First-principles data

AgPd6Ba2B (R-3m, no. 166) by DFT (r2SCAN) => mean atomic volume 20.2 A^3/atom
Al3Au3Y (P21/m, no. 11) by DFT (r2SCAN) => mean atoms-in-molecules (AIM) basin volume for Y 15.3 Å³, mean atoms-in-molecules (AIM) basin volume for Au 30.0 Å³, mean atoms-in-molecules (AIM) basin volume for Al 8.6 Å³
Al2CuPt4Mg (R-3m, no. 166) by DFT (r2SCAN) => average Bader charge of Mg 1.64 e, average Bader charge of Pt -1.57 e, average Bader charge of Cu 0.35 e, average Bader charge of Al 2.14 e
Cu3SmPb2Sr2O8 (P4/mmm, no. 123) by r²SCAN+U => Pb 6s orbital occupancy per atom 1.8, normalized first moment of the occupied Pb 6s projected density of states about the VBM -6.65 eV, Pb 6p orbital occupancy per atom 1.2, normalized first moment of the occupied Pb 6p projected density of states about the VBM -3.22 eV, Sm 5d orbital occupancy per atom 1.3, normalized first moment of the occupied Sm 5d projected density of states about the VBM -3.67 eV
Cu2CsIBrCl (P21/m, no. 11) by r²SCAN+rVV10 => theoretical direct gap Eg^dir 2.38 eV, bandgap calculated with spin–orbit coupling (SOC) 2.34 eV
PaH2I2 (R-3m, no. 166) by r²SCAN+rVV10 => first-neighbor distance r(Pa–H) 2.26 Å, first-neighbor distance r(H–I) 2.74 Å
Cs2SiSeS2 (C2/m, no. 12) by r²SCAN+rVV10 => E_form -1.30 eV per atom
CsRhMo2O8 (C2/m) by hybrid DFT (HSE06) => theoretical energy band gap 3.02 eV
AcIn2CsI6 (R3, no. 146) by r²SCAN+rVV10 => mean atoms-in-molecules (AIM) basin volume for Cs 41.2 Å³, mean atoms-in-molecules (AIM) basin volume for In 32.8 Å³, mean atoms-in-molecules (AIM) basin volume for Ac 27.7 Å³, mean atoms-in-molecules (AIM) basin volume for I 56.2 Å³
IrKRb2Br6 (Fm-3m, no. 225) by r²SCAN+rVV10 shifted to the HSE06 gap => optical absorption edge at 10 μm⁻¹ (direct transitions only) 4.69 eV, direct absorption coefficient at 589 nm 0.00 per μm, theoretical maximum power conversion efficiency of a 0.5 μm thick solar cell from direct absorption 1.2 %
SnHoLi (P63mc, no. 186) by DFT (r2SCAN) => Re εr at 633 nm wavelength 2.2, absorptive part ε2 of the complex permittivity for 633 nm light 24
CuAlBr4 (copper(I) tetrabromoaluminate) (P-42c, no. 112) by r²SCAN+rVV10 => B/G 1.88, P-wave velocity VP 2.76 km s⁻¹, sound velocity vT (shear mode) 1.54 km s⁻¹, average speed of sound 1.71 km s⁻¹, Debye temperature TD 168 K, minimum lattice thermal conductivity 0.35 W m⁻¹ K⁻¹
Ti3Cu2In2 (Cmmm) by DFT (r2SCAN) => ρλ product along the least favorable axis 55.0 ×10⁻¹⁶ Ω m²
Mn2MgSe4 (Fd-3m, no. 227) by DFT (r2SCAN) => C11 62.8 GPa, C12 60.5 GPa, C44 29.0 GPa
CsRbY2S4 (P-6m2) by r²SCAN+rVV10 => normalized first moment of the occupied S 3p projected density of states about the VBM -1.33 eV
Mn2BaSb2 (I4/mmm, no. 139) by r²SCAN+rVV10 => B/G 1.89, P-wave velocity VP 3.50 km s⁻¹, sound velocity vT (shear mode) 1.95 km s⁻¹, average speed of sound 2.17 km s⁻¹, Debye temperature TD 214 K, minimum lattice thermal conductivity 0.45 W m⁻¹ K⁻¹ [measured: Debye temperature 202 K (tetragonal ThCr2Si2-type, calorimetric, heat capacity)]